[PBEsol] tetragonal ordered Cd0.5Hg0.5C2N2S2 (I-4, no. 82): calculated bandgap energy = 2.64 eV [lab value: band gap = 3.27 eV]
[AM05+SOC] hexagonal WRh3 (P6_3/mmc, no. 194): calculated bandgap energy = 0.00 eV
[HSE06] tetragonal BaCa4Zn (P4/mmm, no. 123): calculated bandgap energy = 0.00 eV
[HSE06] triclinic Ca3PbGa4O10 (P1, no. 1): calculated bandgap energy = 3.39 eV
[PBEsol] monoclinic Bi2S2Te (C2/m, no. 12), +1.5% strain applied along the [100] axis: calculated bandgap energy = 1.01 eV
[HSE06] tetragonal Mg5CdO6 (P4/mmm, no. 123): calculated bandgap energy = 2.99 eV
[r²SCAN] rhombohedral In2PBi (R3m, no. 160): calculated bandgap energy = 0.00 eV
[PBEsol+D3(BJ)] monoclinic In4Al2NSb2As3 (Pm, no. 6): calculated bandgap energy = 0.00 eV